First-principles data

| Crystal | Symmetry | Case | Method | Result | measured |
|---|---|---|---|---|---|
| ZnAl₂SnP₄ (zinc aluminum tin phosphide) | I4̄2m | temperature: 300, grain: 20, mass of: Al, mass: 69.7 | Boltzmann equation in r2SCAN, with Al's mass set to 69.7 | relative coherence contribution to the lattice thermal conductivity at room temperature (BTE, r2SCAN, one element's mass changed) 0.17 %; relative weight of four-phonon processes in the scattering of heat-conducting phonons at room temperature after changing the mass of one atomic species (r2SCAN Boltzmann transport) 12.3 %; κ-weighted median phonon MFP at room temperature with mass substitution on one element (Boltzmann transport, r2SCAN meta-GGA) 517.5 nm; lattice thermal conductivity along the a axis at room temperature from the Boltzmann transport equation in r2SCAN with the atomic mass of one element changed 48.79 W/mK; phonon thermal conductivity along the b axis at room temperature from r²SCAN Boltzmann transport calculations with the mass of one atomic species modified 48.79 W/mK; lattice thermal conductivity along the c axis at room temperature (BTE, r2SCAN, one element's mass modified) 44.87 W/mK | - |
| Sr₃Ga₄O₉ (strontium gallium oxide) | P1̄ | - | HSE06 | computed lowest direct bandgap 4.73 eV; bandgap calculated with spin–orbit coupling (SOC) 4.68 eV; volumetric mass density 4.67 g/cm^3; formation energy with respect to competing phases -15 meV atom⁻¹ | - |
| Ba-Pd-Ag compound Ba₆Pd₂Ag | P3̄1m | - | anisotropic Eliashberg theory in PBEsol | Tc (aniso. Eliashberg) 0.0 K | - |
| Mg₃MoN₄ (magnesium molybdenum nitride) | Pmn2₁ | - | r²SCAN | lattice thermal conductivity κa at room temperature from r2SCAN BTE calculations 41.25 W/mK; lattice thermal conductivity along the b axis at room temperature (BTE, r2SCAN) 33.99 W/mK; c-axis lattice thermal conductivity at room temperature from the Boltzmann transport equation with r2SCAN 43.06 W/mK; r2SCAN BTE mean free path Λ50 at 50% thermal conductivity accumulation at room temperature 146.2 nm; r2SCAN-BTE orientationally averaged lattice thermal conductivity at room temperature in the isotopically pure limit 42.49 W/mK; four-phonon scattering rate of heat-carrying phonons normalized to their total rate at room temperature (Boltzmann equation, r2SCAN functional) 2.5 % | - |
| magnesium orthovanadate | Cmce | - | r²SCAN | LTC in the direction of easiest heat flow at 600 K from the phonon Boltzmann equation at the r2SCAN level 5.23 W/mK | - |
| Be2PbSiAs4 | I-4 | - | r²SCAN | r2SCAN BTE mean free path Λ50 at 50% thermal conductivity accumulation at room temperature 339.3 nm; four-phonon scattering rate of heat-carrying phonons normalized to their total rate at room temperature (Boltzmann equation, r2SCAN functional) 7.0 % | - |
| Mn5Si3-type Zr5Si3 | P63/mcm | - | r²SCAN | average volume per atom 19 A^3/atom | volume = 18.71 Å³/atom (diffraction) |
| Ba-Pt-In compound BaPtIn₂ | Cmcm | - | the Boltzmann equation for a metal (r2SCAN, scaled by Ziman's formula, with PBEsol's spin-orbit correction) | phonon contribution to the resistivity at 77 K from Ziman's formula with the r2SCAN functional and any spin-orbit coupling (SOC) correction 7.21 μΩ cm | - |